Task: estimate the mTASK result for Ag1 Au2 In1 Pd1 (space group P3m1) (on the lattice of CoPdAu2In).
Answer: calculated band gap 0.0 eV

Q: What does DFT (PBEsol) give for ordered Si$_{0.5}$Ge$_{0.5}$ (space group P$\bar{6}$m2) (-0.75% biaxial strain in the (10-10) plane)?
A: The calculated band gap is 0.3 eV.
Measurements on Si0.5Ge0.5 (alloy, amorphous) find an optical gap of 1.45 eV (film, hydrogenated a-Si,Ge:H, about 50 at.% Ge, glow discharge, Tauc plot).

Q: What does r2SCAN+SOC give for Al1 Au1 Ti1 (space group P6$_{3}$/mmc) (+0.75% biaxial strain in the (10-10) plane)?
A: The calculated band gap is 0.0 eV.

Task: estimate the GW (G0W0@HSE06) result for Al2 Bi1 La1 O6 (space group P4/mmm).
Answer: calculated band gap 4.5 eV

Q: What does r2SCAN meta-GGA give for Al2 B1 Ga1 N4 (space group Imm2)?
A: The calculated band gap is 2.9 eV.

Task: estimate the HSE06 hybrid DFT result for YAlO2S (space group P4mm).
Answer: calculated band gap 4.7 eV

Q: What does DFT (PBEsol) give for B4 Pu1 Ru1 (space group Cmmm) (remark: not the ground state)?
A: The calculated band gap is 0.0 eV.

Task: estimate the HSE06+D3 result for C42 F28 (space group P$\bar{1}$).
Answer: calculated band gap 2.0 eV

Q: What does N12-SX give for C$_{8}$H$_{6}$N$_{2}$O$_{2}$Se$_{4}$ (space group P$\bar{1}$) (+1.6% biaxial strain in the (100) plane)?
A: The calculated band gap is 1.3 eV.

Q: What does r2SCAN+SOC give for Hg3 Se2 Te2 Zn1 (space group Pmm2) (remark: doubtful: so small a gap may close between the k-points)?
A: The calculated band gap is 0.0 eV.

Task: estimate the HSE03 result for Au1 Fe2 Ni4 Pd1 (space group P4/mmm).
Answer: calculated band gap 0.0 eV

Q: What does HSE06 hybrid DFT give for Sr2AlNbO6 (space group Fm-3m)?
A: The calculated band gap is 4.6 eV.

Task: estimate the HSE06 hybrid DFT result for Br1 Cl4 In1 K4 (space group Cm) (-2.4% biaxial strain in the (001) plane).
Answer: calculated band gap 4.0 eV

Task: estimate the HSE06 hybrid DFT result for GdY3Ga4O12 (space group Pm).
Answer: calculated band gap 5.8 eV

Task: estimate the optPBE-vdW result for S2 Sc3 Te1 (space group P$\bar{3}$m1) (at 1 GPa).
Answer: calculated band gap 0.0 eV

Q: What does BEEF-vdW give for Al5 Cu2 Ir2 Ni1 (space group Cm) (+3% biaxial strain in the (010) plane)?
A: The calculated band gap is 0.0 eV.

Q: What does WC give for Co1 O6 P2 (space group P$\bar{3}$1m) (remark: not the ground state; doubtful: the gap is so narrow that the bands may be crossed or inverted)?
A: The calculated band gap is 0.1 eV.

Task: estimate the r2SCAN+D3(BJ) result for C$_{8}$H$_{6}$O$_{2}$ (space group P2$_{1}$/c).
Answer: calculated band gap 2.9 eV

Q: What does HSE06 hybrid DFT give for Ga3 Rh4 Sc1 (space group R$\bar{3}$m)?
A: The calculated band gap is 0.0 eV.

Q: What does HSE12s give for Co1 Ir1 Mn1 Pb1 (space group F$\bar{4}$3m)?
A: The calculated band gap is 0.0 eV.

Task: estimate the optB88-vdW result for V8Hg (space group I4/mmm).
Answer: calculated band gap 0.0 eV

Task: estimate the HSE06 hybrid DFT result for TiSiC2 (space group P63mc).
Answer: calculated band gap 1.9 eV

Q: What does M06-2X give for Ag3AsS4 (space group Pmn21)?
A: The calculated band gap is 4.4 eV.

Task: estimate the HSE06 hybrid DFT result for Au1 Mn3 V2 (space group P6$_{3}$/mmc) (on the lattice of Nb2Mn3Au).
Answer: calculated band gap 0.0 eV

Task: estimate the DFT-LDA result for LiNbO3-type MgTiO3 (space group R3c) (+1.5% uniaxial strain along [1-100]).
Answer: calculated band gap 3.4 eV
Experiment gives unstrained MgTiO3 (R-3) a band gap of 3.7 eV (298 K).

Q: What does DFT (PBEsol) give for Na2BaPb2Te4 (space group C2/m)?
A: The calculated band gap is 0.6 eV.

Q: What does HSE06+D3 give for F (space group Cmce) (at 8 GPa)?
A: The calculated band gap is 6.1 eV.

Q: What does HSE06 hybrid DFT give for Hf1 Pb1 S3 (space group Pm$\bar{3}$m)?
A: The calculated band gap is 1.4 eV.

Task: estimate the HSE06 hybrid DFT result for post-perovskite MgGeO$_{3}$ (+2% biaxial strain in the (100) plane).
Answer: calculated band gap 4.4 eV
In the lab, unstrained MgGeO3 (Pbca) shows an optical gap of 5.68 eV (polycrystal, 295 K, diffuse reflectance).

Task: estimate the HSE06 hybrid DFT result for O5 Ta2 (space group C2/m) (+2.4% uniaxial strain along [001]).
Answer: calculated band gap 4.8 eV
Experiment gives O5 Ta2 (phase not stated) a band gap of 4.0 eV (n-type).

Task: estimate the HSE06 hybrid DFT result for Cu3TaS3Te (space group R3m) (+2% uniaxial strain along [1-100]).
Answer: calculated band gap 2.5 eV

Q: What does DFT (PBEsol) give for La1 O6 Ru1 Sr2 (space group P4/mmm)?
A: The calculated band gap is 0.0 eV.